Calculated properties

In the lab, unstrained GeSe (Pnma) shows a volume of 22.91 Å³/atom (diffraction). HISS gives GeSe (germanium selenide) (P6₃/mmc) (biaxial ε∥ = +1.2%, (10-10) plane) a volume of 23 Å³ per atom. r2SCAN gives LaYO₂Te (I4mm) (biaxial ε∥ = -1.6%, (001) plane) a volume of 20 Å³ per atom. Experimentally, LaF3 (P-3c1) has a volume of 13.69 Å³/atom (diffraction). r2SCAN predicts that LaF₃ (lanthanum fluoride) (P6₃/m) has a volume of 16 Å³ per atom. vdW-DF2 predicts that Hf₅Pd (Cmmm) (ε_[100] = +0.5%, uniaxial) has a volume of 22 Å³ per atom. rev-vdW-DF2 predicts that MgIn₂SnO₆ (P-3m1) has a volume of 13 Å³ per atom. r2SCAN+D3(BJ) gives C16H10ZnN4O2 (P-1) (at 4 GPa) a volume of 8 Å³ per atom. Experiment gives MgMoO4 (C2/m) a volume of 13.23 Å³/atom (293 K, diffraction). PBEsol predicts that MgMoO₄ (magnesium molybdate) (P4/nbm) has a volume of 11 Å³ per atom. PBEsol predicts that InAl₄As₄Sb (I-4m2) (biaxial ε∥ = +1.6%, (001) plane) has a volume of 25 Å³ per atom. r2SCAN+rVV10 gives PbSb₂S₄ (R-3m) a volume of 25 Å³ per atom. PBEsol gives Si₇Ge₂Sn₅ (R3m) (at a pressure of 1 GPa) a volume of 25 Å³ per atom. PET-MAD-S 1.6 (machine-learned potential) gives Sn₃Ge₅Te₈ (Cm) a volume of 30 Å³ per atom. MS2 gives SnGe₂STe₂ (P-3m1) (at a pressure of 3 GPa) a volume of 24 Å³ per atom. r2SCAN predicts that Ba2CuO3 (Immm) (+2.4% uniaxial strain along [010]) has a volume of 17 Å³ per atom. PBEsol gives Ba2SH2 (I4/mmm) a volume of 22 Å³ per atom. PET-OMAD-S (machine-learned potential) predicts that Al7PAs2Sb4 (R3m) has a volume of 26 Å³ per atom. PBEsol predicts that Ca₂Zn₃S₃Te₂ (R3m) has a volume of 27 Å³ per atom. Experiment gives C4H6I2N2Zn (Cmcm) at ambient pressure a volume of 17.37 Å³/atom (220 K, diffraction). r2SCAN+D3(BJ) predicts that C₄H₆I₂N₂Zn (Cmcm) (at a pressure of 2 GPa) has a volume of 15 Å³ per atom. PBEsol gives CaCu₃Si₂ (P6/mmm) a volume of 15 Å³ per atom. r2SCAN gives BaZnIn (C2/m) a volume of 29 Å³ per atom. When C6H6BrN (P21/m) at ambient pressure is measured, the volume is 11.43 Å³/atom (120 K, diffraction). PET-OMAD-S+D3(BJ) (machine-learned potential) gives C₆H₆BrN (P2₁/m) (at a pressure of 1.5 GPa) a volume of 9 Å³ per atom. r2SCAN gives Au₂SbSe (R-3m) a volume of 22 Å³ per atom. PBEsol gives Cu₂HgSnS₄ (I-42m) a volume of 21 Å³ per atom. HISS gives La₅Si₂O₁₂ (C2/m) a volume of 14 Å³ per atom. PBEsol gives HfPb (Cmcm) a volume of 23 Å³ per atom. Tersoff (force field) predicts that C₃Si (Pmma) (biaxial ε∥ = +1.5%, (001) plane) (remark: doubtful: it relaxed to a cell whose proportions differ from the given one's by over 8%) has a volume of 9 Å³ per atom. AM05 gives Sc₂CuIn₃ (P3m1) a volume of 21 Å³ per atom. PBEsol+D3(BJ) predicts that K₂Li₄SbAs (Pmm2) has a volume of 23 Å³ per atom. PBEsol predicts that Ni₂Ge (dinickel germanide) (P6₃/mmc) has a volume of 11 Å³ per atom. r2SCAN predicts that In5GaP4Sb2 (Pmm2) (+1.6% biaxial strain in the (010) plane) has a volume of 28 Å³ per atom. MS-PBEl gives Nb2TaAu2 (I4/mmm) a volume of 17 Å³ per atom. Measurements on unstrained GaTe (C2/m) find a volume of 29.94 Å³/atom (diffraction). r2SCAN predicts that rock-salt GaTe (Fm-3m) (-0.75% uniaxial strain along [001]) has a volume of 25 Å³ per atom. MACE-MPA-0 (machine-learned potential) predicts that TiPdSi₂ (P4/mmm) (biaxial ε∥ = +2%, (001) plane) has a volume of 14 Å³ per atom.